DD-RSH-CAM gives BiO2 (bismuth oxide) in C2/c, monoclinic a computed band gap of 2.90 eV. In the lab, it shows an optical gap of 2.0 eV (at an unstated temperature).
optPBE-vdW predicts that intermetallic Co2NiAl2 in R3m, rhombohedral has a density of states within about 0.2 eV of the Fermi level of 0.901 states/eV per atom, a spin polarisation near the Fermi level of -52.20 % and a largest spin moment on one atom of 0.967 μB.
DFT-HSE06 predicts that intermetallic TiCuAl in Imma, orthorhombic has a density of states within about 0.2 eV of the Fermi level of 0.356 states/eV per atom, a spin polarisation near the Fermi level of 12.13 % and a largest spin moment on one atom of 1.200 μB.
DFT-HSE06 predicts that LiCaZnF6 (lithium calcium zinc fluoride) in P312, trigonal (using the LiSrZnF6 cell parameters) (remark: doubtful: a missing or small moment may come from starting with too little spin, or none) has a density of states within about 0.2 eV of the Fermi level of 0.964 states/eV per atom.